Task: estimate the r²SCAN result for CaSiF6 (space group R-3).
Answer: mean atomic volume 13.5 Å3/atom

Task: estimate the LDA result for AlNbTi (space group #194).
Answer: mean atomic volume 15.9 Å3/atom

Task: estimate the PBEsol result for Ca3Se4Sn (space group #65).
Answer: mean atomic volume 25.9 Å3/atom

Task: estimate the PET-OMat-S (machine-learned potential) result for AgCu4Li5 (space group #65).
Answer: mean atomic volume 13.9 Å3/atom

Q: What does r2SCAN+D3(BJ) give for Mo3S2SeTe3 (space group Cm) (at 6 GPa)?
A: The mean atomic volume is 20.0 Å3/atom.

Q: What does PET-MAD-S 1.6 (machine-learned potential) give for Mg2S4SeTeZn4 (space group #143)?
A: The mean atomic volume is 22.5 Å3/atom.

Task: estimate the SevenNet-l3i5 (machine-learned potential) result for Be2F3H (space group #5).
Answer: mean atomic volume 12.6 Å3/atom

Q: What does HISS give for perovskite LaNiO3 (space group #167) (remark: doubtful)?
A: The mean atomic volume is 11.2 Å3/atom.
Experimentally, LaNiO3 (R-3c) has a volume of 11.25 Å³/atom (diffraction).